DFT results

When InGaAsSb [P2221, No. 17] is calculated with r²SCAN, the unit cell dimension a is 6.113 Å, the cell length b is 6.156 Å and the lattice parameter c is 6.098 Å.

We ran r²SCAN on a Ga substitutional on Al (site 4 of 4) in WMoCuAl9 [P312, No. 149] (1 in 27) and found that its unit cell dimension a is 4.864 Å, its lattice parameter c is 8.706 Å, its mean distance between the dopant and its 12 nearest neighbours is 2.790 Å and its change in cell volume per atom is 0.031 %.

When a (100) thin film of Rh2AgSn2 (about 11 Å thick (on the ordered crystal's own axes)) is calculated with GGA-PBEsol, the unit cell dimension a is 3.075 Å, the cell length b is 7.502 Å, the avg. NN distance rNN is 2.703 Å and the vertical height h between the lowest and highest atoms is 9.788 Å.

We ran r²SCAN on Y3PdNiCuAl3 [P3, No. 143] and found that its unit cell dimension a is 7.085 Å and its lattice parameter c is 3.936 Å.

We ran r²SCAN on an Al substitutional on Co in HfCo4Ag [F-43m, No. 216] (1 in 16) and found that its unit cell dimension a is 6.853 Å, its mean distance between the dopant and its 6 nearest neighbours is 2.448 Å and its change in cell volume per atom is 1.030 %.

We ran r²SCAN on an As substitutional on Sb in Ga2Al2P3Sb [Amm2, No. 38] (1 in 4) and found that its unit cell dimension a is 3.962 Å, its cell length b is 7.942 Å, its lattice parameter c is 11.20 Å, its mean distance between the dopant and its 4 nearest neighbours is 2.417 Å and its change in cell volume per atom is -1.723 %.

Experiment gives CaHg2 (P6/mmm) a = 4.887, c = 3.573 Å (cell quoted from ICSD entry 58901). We ran r²SCAN on CaHg2 [P6/mmm, No. 191] and found that its unit cell dimension a is 4.924 Å and its lattice parameter c is 3.614 Å.

We ran r²SCAN on an Au substitutional on Co in B2 CoGa (1 in 16) and found that its unit cell dimension a is 2.882 Å, its mean distance between the dopant and its 8 nearest neighbours is 2.619 Å and its change in cell volume per atom is 4.091 %.

We ran r²SCAN on Sc5GaN6 [C2/m, No. 12] and found that its unit cell dimension a is 5.479 Å, its cell length b is 9.483 Å, its lattice parameter c is 5.476 Å, its ρ is 4.688 g/cm^3, its avg. NN distance rNN is 2.225 Å and its ∠(a, c) of the conventional cell is 109.5 deg.

We ran r²SCAN on LiScRhSb [F-43m] and found that its unit cell dimension a is 6.407 Å.

When a Ge substitutional on As in Ba4As [Pm-3m, No. 221] (25% Ge) is calculated with r²SCAN, the unit cell dimension a is 6.579 Å, the mean distance between the dopant and its 6 nearest neighbours is 3.304 Å and the change in cell volume per atom is 0.665 %.

When a Zn substitutional on Cd (next to 4 Se) in Cd4HgS3Se2 [Cm, No. 8] (1 in 12) is calculated with r²SCAN, the unit cell dimension a is 7.311 Å, the cell length b is 4.221 Å, the lattice parameter c is 17.38 Å, the mean distance between the dopant and its 4 nearest neighbours is 2.462 Å and the change in cell volume per atom is -1.610 %.

We ran r²SCAN on Cd substituting for Ru in B20 RuGe [P213] (1 in 16) and found that its unit cell dimension a is 4.879 Å, its mean distance between the dopant and its 13 nearest neighbours is 2.843 Å and its change in cell volume per atom is 1.555 %.

We ran r²SCAN on Mg7Sb [P-6m2] and found that its unit cell dimension a is 6.274 Å and its lattice parameter c is 5.309 Å.

When a Zn substitutional on Al in MoSi2-type Au2Al (1 in 16) is calculated with r²SCAN, the unit cell dimension a is 3.324 Å, the lattice parameter c is 8.895 Å, the mean distance between the dopant and its 14 nearest neighbours is 2.950 Å and the change in cell volume per atom is 0.019 %.

Experimentally, InBO3 (R-3c) has a = 4.823, c = 15.456 Å (calcite type). We ran r²SCAN on calcite-type InBO3 [R-3c] and found that its unit cell dimension a is 4.850 Å, its lattice parameter c is 15.51 Å, its ρ is 5.473 g/cm^3, its avg. NN distance rNN is 1.538 Å and its average distance between In and its 6 nearest neighbours is 2.174 Å.